First-principles data

wurtzite BeTe (space group P63mc), (10-10) surface, against: CdTe by HSE06, as a correction to r2SCAN -> HSE06-calculated ionization energy (IE) 5.56 eV, electron affinity χ calculated with HSE06 2.65 eV
Rb4CaY2HfO8 (space group Cmce), (001) surface by HSE06, as a correction to r2SCAN+rVV10 -> HSE06-calculated ionization energy (IE) 2.03 eV, electron affinity χ calculated with HSE06 -3.16 eV
Cs₃K(TeO₃)₂ (space group P321), (011̄1) surface, against: Si by HSE06, as a correction to r2SCAN+rVV10 (remark: about 0.6 eV more on a face of like energy) -> HSE06-calculated ionization energy (IE) 4.91 eV, electron affinity χ calculated with HSE06 0.20 eV
Hg3Ga2Sn6I14Br2Cl8 (space group P-1), (001) surface by HSE06, as a correction to r2SCAN+rVV10 -> HSE06-calculated ionization energy (IE) 7.96 eV
PbZn(BO₃)₂ (space group R3̄), (101̄4) surface by HSE06, as a correction to r2SCAN+rVV10 -> HSE06-calculated ionization energy (IE) 8.53 eV, HSE06 electron affinity of the most stable surface 5.52 eV
anatase TiO2 (space group I41/amd), (101) surface by HSE06, as a correction to r2SCAN+rVV10 -> HSE06-calculated ionization energy (IE) 8.33 eV, HSE06 electron affinity of the most stable surface 4.70 eV; vs experiment: ionisation energy 8.07 eV ((101) face, photoelectron spectroscopy); TiO2 (anatase, I41/amd): electron affinity 4.1 eV (conduction band minimum relative to vacuum)
MnCrHfO₇ (space group R3̄), (0001) surface by HSE06, as a correction to r2SCAN+U+rVV10 -> HSE06-calculated ionization energy (IE) 9.92 eV, HSE06 electron affinity of the most stable surface 6.12 eV
LiAgF4 (space group I4/mcm), (100) surface by HSE06, as a correction to r2SCAN+rVV10 (remark: the crystal distorts in a learned potential) -> HSE06-calculated ionization energy (IE) 10.49 eV, HSE06 electron affinity of the most stable surface 7.41 eV
Mg₉Zn₂O₁₀(OH)F (space group R3̄m), (0001) surface, against: CdTe by HSE06, as a correction to r2SCAN+rVV10 -> HSE06-calculated ionization energy (IE) 8.24 eV, electron affinity χ calculated with HSE06 3.86 eV
mercury(II) hydroxide fluoride (space group P2₁2₁2₁), (010) surface by HSE06, as a correction to r2SCAN+rVV10 -> HSE06-calculated ionization energy (IE) 7.60 eV, HSE06 electron affinity of the most stable surface 4.90 eV
LiAgF₆ (space group P3̄1c), (0001) surface by HSE06, as a correction to r2SCAN+rVV10 -> HSE06-calculated ionization energy (IE) 11.90 eV
NiReSbO₇ (space group P3̄), (0001) surface by HSE06, as a correction to r2SCAN+U+rVV10 -> HSE06-calculated ionization energy (IE) 9.98 eV, HSE06 electron affinity of the most stable surface 5.51 eV
H₆Si₂C₂O₃ (space group P321), (0001) surface by HSE06, as a correction to r2SCAN+rVV10 -> HSE06-calculated ionization energy (IE) 7.63 eV, HSE06 electron affinity of the most stable surface 0.94 eV
Cs2MgGeTe2Se2 (space group P-421m), (110) surface by HSE06, as a correction to r2SCAN+rVV10 -> HSE06-calculated ionization energy (IE) 3.47 eV, HSE06 electron affinity of the most stable surface 1.40 eV
tin(IV) selenate (space group P3̄), (0001) surface by HSE06, as a correction to r2SCAN+rVV10 -> HSE06-calculated ionization energy (IE) 10.51 eV, HSE06 electron affinity of the most stable surface 6.50 eV
NaPtAsS2 (space group P21), (001) surface, against: InP by HSE06, as a correction to r2SCAN+rVV10 -> HSE06-calculated ionization energy (IE) 4.89 eV, electron affinity χ calculated with HSE06 2.32 eV
ZnReO₃F₃ (space group Pmn2₁), (100) surface by HSE06, as a correction to r2SCAN+rVV10 -> HSE06-calculated ionization energy (IE) 9.62 eV, electron affinity χ calculated with HSE06 4.95 eV
Rb₂LiAlAs₂ (space group Ibam), (010) surface by HSE06, as a correction to r2SCAN+rVV10 -> HSE06-calculated ionization energy (IE) 1.83 eV, HSE06 electron affinity of the most stable surface -0.68 eV
MnO(SO₄) (space group C2/c), (110) surface by HSE06, as a correction to r2SCAN+U+rVV10 (remark: edges about 0.9 eV higher on a face of like energy) -> HSE06-calculated ionization energy (IE) 9.00 eV, HSE06 electron affinity of the most stable surface 6.80 eV
Rb₃RhIrI₉ (space group P6̄m2), (101̄0) surface, against: TiO2 by HSE06, as a correction to r2SCAN+rVV10 (remark: about 0.5 eV more on a face of like energy) -> HSE06-calculated ionization energy (IE) 5.73 eV, electron affinity χ calculated with HSE06 3.92 eV
YClF₂ (space group Cmcm), (010) surface by HSE06, as a correction to r2SCAN+rVV10 -> HSE06-calculated ionization energy (IE) 9.21 eV, HSE06 electron affinity of the most stable surface 2.56 eV
LaHfTaO₆ (space group P2₁2₁2₁), (201) surface, against: GaAs by HSE06, as a correction to r2SCAN -> HSE06-calculated ionization energy (IE) 7.14 eV, electron affinity χ calculated with HSE06 1.48 eV
Li2ZnGeSe2S2 (space group Pc), (010) surface by HSE06, as a correction to r2SCAN+rVV10 -> HSE06-calculated ionization energy (IE) 6.72 eV, electron affinity χ calculated with HSE06 3.40 eV
NiMnF8 (space group Pmmn), (001) surface by HSE06, as a correction to r2SCAN+rVV10 -> HSE06-calculated ionization energy (IE) 11.70 eV, HSE06 electron affinity of the most stable surface 8.76 eV